Within DFT-PBEsol, a two-dimensional crystal of TiSe2 is found to have a vacuum work function of 5.34 eV.
Al4P3As in Amm2 was studied in DFT-PBE, where its direction-averaged hole mass m_h (harmonic mean) equals 0.307 m0, its Hill shear modulus equals 45.12 GPa, its Young's modulus E in the Hill approximation equals 113.6 GPa, its ν_H equals 0.259 and its empirically estimated Vickers hardness equals 6.813 GPa.
Experiment gives unstrained SiC (3C, F-43m) a smallest direct gap of 5.8 eV (X5v-X1c critical point transition, assigned with band calculation, reflectivity). 4H-SiC in P63mc (+3.6% biaxial strain in the (0001) plane) was studied in PBE0@PBE, where its computed E_g^dir equals 4.832 eV.
Li4MnO4 in No. 63 was studied in PBE+U, where its a equals 8.161 Å, its b-axis length equals 7.178 Å and its unit cell dimension c equals 6.092 Å.
Experimentally, Mg0.5Zn0.5O (alloy, P63mc) has a band gap of 4.5 eV (film). Within HSE06@PBE, ordered Mg0.5Zn0.5O in No. 156 is found to have a computed electronic band gap of 3.58 eV.
Within PBE0@PBE, In2AlAs3 in No. 156 is found to have a computed electronic band gap of 1.50 eV.
Al3P2As in No. 156 was studied in DFT-PBEsol (remark: without LO-TO splitting), where its highest optical phonon frequency at Γ equals 434 1/cm.
Within DFT-PBE, Sr2TiSnO6 in No. 87 is found to have an electron effective mass of 0.58 m0.
Within DFT-PBE, Ba4CaZr5O15 in Cmmm (remark: doubtful) is found to have a direction-averaged hole mass m_h (harmonic mean) of 1.343 m0.
Mg2Sm6Fe3Al in P63cm was studied in DFT-PBE, where its atomic volume equals 23.6 Å3/atom.
Within GFN1-xTB (tight binding), Mo4SSe7 in P3m1 (-3.6% biaxial strain in the (0001) plane, other dimensions held) (remark: doubtful: it relaxed to a cell whose proportions differ from the given one's by over 8%) is found to have a computed E_g^dir of 1.086 eV.
Experimentally, CdAu (Pm-3m) has a volume of 18.30 Å³/atom (diffraction). beta-CdAu was studied in AM05, where its atomic volume equals 18.3 Å3/atom.
Within DFT-PBE, rock-salt LaAs is found to have a Hill shear modulus of 40.03 GPa, a Young's modulus E in the Hill approximation of 99.78 GPa, an elastic constant C11 of 150.5 GPa, an elastic constant C12 of 23.06 GPa, an elastic constant C44 of 29.05 GPa and a ν_H of 0.246.
YSc4In2N7 in R3m (-2% biaxial strain in the (11-20) plane) was studied in DFT-PBEsol, where its a equals 3.217 Å, its unit cell dimension c equals 53.88 Å, its calculated density equals 6.056 g/cm³, its mean nearest-neighbour distance equals 2.228 Å, its smallest first-neighbour distance of yttrium equals 2.307 Å and its largest Y–ligand distance in the first coordination shell equals 2.349 Å.
Within DFT-PBE, ZnSiN2 in No. 156 (remark: without LO-TO splitting) is found to have a highest optical phonon frequency at Γ of 985 1/cm.
In3Sc2AlN6 in No. 157 was studied in PBE0, where its computed electronic band gap equals 3.40 eV.
Within PET-OMAD-S (machine-learned potential), RbKH4N2 in No. 6 (+1.5% [100] uniaxial strain) is found to have an energy difference ΔE with respect to the unstrained lattice of 0.225 meV per atom and a uniaxial tensile stress (negative in compression) of 0.349 GPa.
AgAl5S8 in No. 216 was studied in DFT-PBE, where its atomic volume equals 18.9 Å3/atom.
Within DFT-PBEsol, MnFe2PtPd8 in No. 25 is found to have a mean density of states in a window of roughly ±0.4 eV centred on E_F of 0.868 states/eV per atom, a near-E_F spin polarization of -26.68 % and a largest local magnetic moment (spin contribution) of 3.823 μB.
Within DFT-r2SCAN, Mg2GeSiO6 in No. 146 is found to have an atomic volume of 9.2 Å3/atom.
Within DFT-PBEsol, Pb3Si in No. 187 is found to have an atomic volume of 27.5 Å3/atom.
Within MACE-MPA-0 (machine-learned potential), Y2TaNbO8 in No. 5 is found to have a Hill shear modulus of 62.58 GPa and a Young's modulus E in the Hill approximation of 163.6 GPa.
Measurements on unstrained SrLaGaO4 (K2NiF4 type, I4/mmm) find a density of 6.388 g/cm³. Within DFT-PBEsol, SrLaGaO4 in I4mm (+0.75% biaxial strain in the (110) plane) is found to have an a of 3.843 Å, a unit cell dimension c of 12.57 Å, a calculated density of 6.443 g/cm³, a mean nearest-neighbour distance of 2.113 Å, a smallest first-neighbour distance of lanthanum of 2.381 Å and a largest La–ligand distance in the first coordination shell of 2.753 Å.
When V2O5 (Pmmn) at ambient pressure is measured, the volume is 12.91 Å³/atom (diffraction). Within SevenNet-l3i5 (machine-learned potential), α-V2O5 in Pmmn (at 5 GPa) is found to have an atomic volume of 12.2 Å3/atom.